When Li3PO4 (space group I-42m) is calculated with SevenNet-0 (machine-learned potential), the formation energy is -2.42 eV per atom. In the lab, Li3PO4 (Pmn21) shows a formation enthalpy of -2096 kJ/mol (powder, 298.15 K, evaluated thermochemical data).

When AgAlZr2O6 (space group Pmm2) is calculated with vdW-DF-cx (remark: doubtful: it includes the strain energy of another functional's geometry), the formation energy is -2.71 eV per atom.

We ran MACE-MPA-0 (machine-learned potential) on BaH4O2Br2 (space group C2/m) (remark: doubtful: it relaxed to a cell whose proportions differ from the given one's by over 8%) and found that its formation energy is -1.57 eV per atom. Measurements on BaH4O2Br2 (monoclinic, C2/c) find a formation enthalpy of -1365 kJ/mol (298 K).

We ran SevenNet-l3i5 (machine-learned potential) on YGeTaO6 (space group P312) and found that its formation energy is -2.67 eV per atom.

When TaZnAl2 (space group P4/mmm) is calculated with WC (remark: doubtful: it includes the strain energy of another functional's geometry), the formation energy is -0.18 eV per atom.

We ran DFT (PBEsol) on NaLiHfF6 (space group P312) and found that its formation energy is -3.44 eV per atom.

When Mo5RuGe2 (space group P-4m2) is calculated with r2SCAN+D3(BJ)-ATM, the formation energy is -0.09 eV per atom.

When MgHg2ZnTe4 (space group I-4) is calculated with DFT-LDA (remark: doubtful: it includes the strain energy of another functional's geometry), the formation energy is -0.38 eV per atom.